First-principles data

With r2SCAN, we obtain for the (110) surface of RhAl3 (P4/mmm) (8.1 Å film) (remark: doubtful: it includes the strain energy of another functional's geometry) a surface energy γ of 1.65 J m⁻².
With PET-MAD-S 1.6+D3(BJ) (machine-learned potential), we obtain for a sheet of rhombohedral BiSbSe₃ (R3m) (2 layers) a cleavage energy of 0.36 J m⁻².
Calculations on the (11-20) surface of wurtzite CdS (P63mc) (4.2 Å film) with PW91 yield an E_vac − E_CBM of 3.75 eV. In experiments on CdS (P63mc), the electron affinity is 4.5 eV.
Calculations on orthorhombic Cu₂GeSe₃(010) (17.8 Å film) with PBE yield a nearest-neighbor distance averaged over all atoms of 2.389 Å, a vertical distance between the film's topmost and bottommost nuclei of 16.00 Å and a shortest interatomic distance d_min of 2.351 Å.
With PBE, we obtain for AlSb(110) (17.6 Å film) an E_vac − E_CBM of 4.11 eV. Experimentally, the (110) surface of AlSb (F-43m) has an electron affinity of 3.65 eV (single crystal, (110) face, photoelectric threshold minus gap).
Calculations on tetragonal AlLaO₃(100) (I4/mcm) (5.4 Å film) with PBE yield an E_vac − E_CBM of 2.09 eV.
Calculations on platinum substituting for nickel in tetragonal Ni₂LaP₂ (I4/mmm) (1 in 10) with revPBE yield a near-Fermi-level density of states (DOS, window half-width ≈ 0.4 eV) of 0.471 states/eV per atom.
Calculations on the (111) surface of cubic SrF2 (Fm-3m) (13.3 Å film) with PBEsol yield a computed E_g of 6.50 eV.
Calculations on the (11-20) surface of GaAlO3 (R-3) (4.9 Å film) with HSE06@PBE yield an E_vac − E_CBM of 4.32 eV.
Calculations on zinc-blende Si₀.₅Sn₀.₅ with SevenNet-l3i5 (machine-learned potential) yield a volume of 27.9 Å³ per atom.
With PBE, we obtain for Ag(111) (18.7 Å film) (remark: doubtful: it includes the strain energy of another functional's geometry) a surface energy γ of 0.71 J m⁻². In the lab, Ag (Fm-3m) shows a mean surface energy of 1.12 J/m² (at the melting point).
Calculations on monoclinic HfCl₄ (P2/c) with LDA yield a formation energy from the elements of -2.18 eV per atom. In the lab, HfCl4 (P2/c) shows a formation enthalpy of -237 kcal/mol (298 K).
With PBE+D3(BJ), we obtain for InP a volume of 26.0 Å³ per atom. Experiment gives it a volume of 25.41 Å³/atom (diffraction).
With HSE06@PBE, we obtain for CdI2-type HfS₂ a computed maximum gap around the Fermi energy of 1.754 eV and a computed HOMO-LUMO gap of 1.754 eV. When it is measured, the band gap is 1.96 eV (n-type).
Calculations on monoclinic SnSi₅ (C2/m) with PW91 (remark: doubtful: it includes the strain energy of another functional's geometry) yield a formation energy from the elements of 0.10 eV per atom.
Calculations on tetragonal TiSb₂(101) (I4/mcm) (6.5 Å film) with LDA yield a near-Fermi-level density of states (DOS, window half-width ≈ 0.2 eV) of 0.630 states/eV per atom.
Calculations on tellurium substituting for bromine (site 3 of 3) in monoclinic NbBr₄ (C2/m) (4.17% Te) with rev-vdW-DF2 yield a net μ_spin per cell of 0.998 Bohr magnetons and a largest local spin magnetic moment μ_spin of 0.642 Bohr magnetons.
With PBE, we obtain for iodine substituting for sulfur in chalcopyrite CuBS₂ (1 in 16) a net μ_spin per cell of 1 Bohr magnetons and a largest local spin magnetic moment μ_spin of 0.071 Bohr magnetons.
With PET-OMAD-S (machine-learned potential), we obtain for trigonal Si₂CGe(112̄0) (P3m1) (3.5 Å film) a surface energy γ of 0.63 J m⁻².
With SCAN, we obtain for Br substituting for S (next to 4 Hf and 1 Zr) in HfZrGe2S2 (P4mm) (1 in 8) (remark: doubtful: it includes the strain energy of another functional's geometry) a ΔE_sub of 1.79 eV.
With PBE, we obtain for CuPt-ordered InAs₀.₅Sb₀.₅(112̄0) (R3m) (6.7 Å film) an IP of 4.61 eV.
With MACE-MPA-0 (machine-learned potential), we obtain for neutral antisite molybdenum on the sulfur sublattice in hexagonal ordered W₀.₅Mo₀.₅SSe (P6̄m2) (24-atom cell, from the pure elements) (remark: doubtful: it includes the strain energy of another functional's geometry) a defect formation enthalpy ΔH_f of 4.67 eV.
With r2SCAN+D3(BJ), we obtain for N substituting for O (site 3 of 3) in Sn3GeO8 (Immm) (1 in 16) a largest local spin magnetic moment μ_spin of 0.618 Bohr magnetons.
Calculations on tetragonal Ga₃Zr(100) (I4/mmm) (5.9 Å film) with r2SCAN yield a workfunction of 4.14 eV.
Calculations on a neutral tungsten vacancy in orthorhombic WO₃ (Cmcm) (32-atom cell) with r2SCAN (remark: doubtful: the moment doesn't fit the electron count, so bands are partly filled on this k-mesh) yield a net μ_spin per cell of 1.322 Bohr magnetons and a largest local spin magnetic moment μ_spin of 0.762 Bohr magnetons.
With PBEsol, we obtain for monoclinic ZrS₂(001) (P2₁/c) (12.4 Å film) a nearest-neighbor distance averaged over all atoms of 2.473 Å, a vertical distance between the film's topmost and bottommost nuclei of 11.73 Å and a shortest interatomic distance d_min of 2.350 Å.
Calculations on monoclinic InAl₃AsBi₃(010) (Cm) (11.1 Å film) with HSE06 yield a computed E_g^dir of 1.145 eV.
Calculations on orthorhombic AuCoFe₂(110) (Pmmm) (8.7 Å film) with PBE yield a nearest-neighbor distance averaged over all atoms of 2.491 Å, a vertical distance between the film's topmost and bottommost nuclei of 6.943 Å and a shortest interatomic distance d_min of 2.385 Å.
With HSE06@PBE, we obtain for monoclinic ordered Sn₀.₅Ge₀.₅O₂(001) (P2₁/c) (5.0 Å film) an IP of 8.70 eV.
With PBE, we obtain for tetragonal Ni₂Pd (I4/mmm) a frequency of the lowest Γ-point optical mode (negative values denote imaginary frequencies) of 140.4 cm-1.
With PBE+D3(BJ), we obtain for a neutral Sb vacancy in In2GaAs2Sb (P3m1) (24-atom cell) a near-Fermi-level density of states (DOS, window half-width ≈ 0.4 eV) of 0.186 states/eV per atom.
With HSE06, we obtain for a sheet of rhombohedral GeSb₂Se₄ (R3m) (1 layer) (remark: doubtful) an E_vac − E_CBM of 4.69 eV.